Computed values

When rutile TiO₂ in P4₂/mnm (+0.75% (001) biaxial strain) is calculated with Buckingham (force field), the energy relative to the unstrained cell is 1.580 meV/atom and the mean in-plane stress, positive in tension is 3.305 GPa. When tetragonal GeSi₃O₈ in P4̄ is calculated with GGA-PBE, the mean electron mass is 1.02 electron masses. We ran GGA-PBE on hexagonal HfWN₂ in P6̄m2 and found that its density of states within about 0.2 eV of the Fermi level is 0.174 states/eV per atom and its mean Fermi velocity is 2.661 10⁵ m/s. We ran B3LYP on trigonal Zn₆SSe₂Te₃ in P3m1 and found that its calculated smallest direct gap is 1.655 eV. When orthorhombic TaNb₃N₄ in Imm2 is calculated with revPBE, the energy of formation is -1.22 eV per atom. When orthorhombic In₄SbAs₃ in Amm2 is calculated with GGA-PBEsol, the calculated band gap is 0.00 eV. We ran GGA-PBEsol on monoclinic Ge₃Si in C2/m (-1.6% (100) biaxial strain) and found that its lowest optical phonon at the zone centre (negative if imaginary) is 74.71 cm⁻¹. When cubic RuO₄ (-2.4% (111) biaxial strain) is calculated with rev-vdW-DF2, the energy relative to the unstrained cell is 2.315 meV/atom and the mean in-plane stress, positive in tension is -0.745 GPa. We ran GGA-PBE on rhombohedral Y₂Sc₅N₇ in R3̄m (remark: doubtful: it includes the strain energy of another functional's geometry) and found that its energy of formation is -1.82 eV per atom. We ran r²SCAN on VCr3O6 in R3 and found that its net moment is 0.10 μB per atom. We ran rev-vdW-DF2 on rhombohedral Pb₂Si₃C₃Sn₂ in R3m and found that its volume is 18.3 Å³ per atom. When Cd2Ga2O5 in P-3m1 (at 4 GPa) is calculated with rev-vdW-DF2, the lowest optical phonon at the zone centre (negative if imaginary) is 47.48 cm⁻¹. We ran r²SCAN on monoclinic HfTaN in Pm (ordered, space group Pm, 42% unlike pairs) and found that its density is 14.61 g/cm³, its mean distance to the nearest neighbour is 2.182 Å, its lattice constant a is 5.551 Å, its lattice constant b is 3.077 Å, its lattice constant c is 9.936 Å and its β of the conventional cell is 90.36 °. When hexagonal Co₂Si in P6₃/mmc is calculated with GGA-PBEsol, the volume is 10.4 Å³ per atom. As measured, Co2Si (Pnma) has a volume of 10.89 Å³/atom (diffraction). We ran GGA-PBE on MgZnTe2 in P3m1 (remark: doubtful) and found that its calculated band gap is 1.38 eV. We ran PBE+D3(BJ) on CdS in P-6m2 and found that its volume is 20.6 Å³ per atom. As measured, CdS (F-43m) has a volume of 24.81 Å³/atom (diffraction). We ran DFT-LDA on a two-dimensional structure of Sb₂Te₃ (+1% in-plane biaxial strain) (remark: without LO-TO splitting) and found that its top optical phonon is 176 cm⁻¹. When a two-dimensional structure of Ga₄SeS₃ (in-plane uniaxial ε = +1.6%, ⊥ shortest lattice translation) is calculated with HSE06@PBE (remark: doubtful), the ionization potential is 6.58 eV. When wurtzite-derived ZnSiN₂ (+1.5% [100] uniaxial strain, lateral dimensions fixed) is calculated with r²SCAN, the hole mass (harmonic mean over directions) is 1.139 m_e, the energy relative to the unstrained cell is 2.657 meV/atom and the uniaxial stress, positive in tension is 5.765 GPa. We ran r²SCAN on L12 AuCu₃ (+3% [001] uniaxial strain, lateral dimensions fixed) and found that its density of states within about 0.2 eV of the Fermi level is 0.297 states/eV per atom, its mean Fermi velocity is 8.838 10⁵ m/s, its energy relative to the unstrained cell is 5.999 meV/atom and its uniaxial stress, positive in tension is 5.514 GPa. When orthorhombic La₄CuFeO₈ in Cmmm is calculated with r²SCAN, the net moment is 0.25 μB per atom. We ran GGA-PBEsol on zuktamrurite (FeP₂) (+3% (001) biaxial strain) (remark: without LO-TO splitting) and found that its top optical phonon is 451 cm⁻¹. When a two-dimensional structure of PdNb₂S₆ is calculated with GGA-PBEsol, the work function is 5.73 eV. We ran GGA-PBE on orthorhombic ZrTi₃O₈ in Cmmm and found that its volume is 11.3 Å³ per atom. When trigonal MoC in P3m1 is calculated with PET-MAD-S 1.6 (machine-learned potential), the volume is 11.9 Å³ per atom. When tetragonal Sr₂CuTeO₆ in I4/m is calculated with DFT-LDA, the net moment is 0.10 μB per atom. We ran DFT-LDA on InAl2As2Bi in P3m1 and found that its energy of formation is -0.18 eV per atom. When GeTe3S in Cm is calculated with DFT-LDA, the volume is 27.5 Å³ per atom. We ran rigid-ion Morse (force field) on trigonal MgZn₃O₄ in P3m1 (-0.8% [11̄00] uniaxial strain) and found that its energy relative to the unstrained cell is 0.230 meV/atom and its uniaxial stress, positive in tension is -0.784 GPa. When monoclinic Nb₃Ni₃SnGeSi₂ in Pm is calculated with GGA-PBEsol, the energy of formation is -0.39 eV per atom. When MgZnO2 in P4/mmm (-1% uniaxial strain along [100]) is calculated with LDA (VWN), the mean electron mass is 0.26 electron masses. When tetragonal SiPb in I4̄m2 is calculated with r²SCAN, the density of states within about 0.2 eV of the Fermi level is 0.453 states/eV per atom and the mean Fermi velocity is 12.08 10⁵ m/s.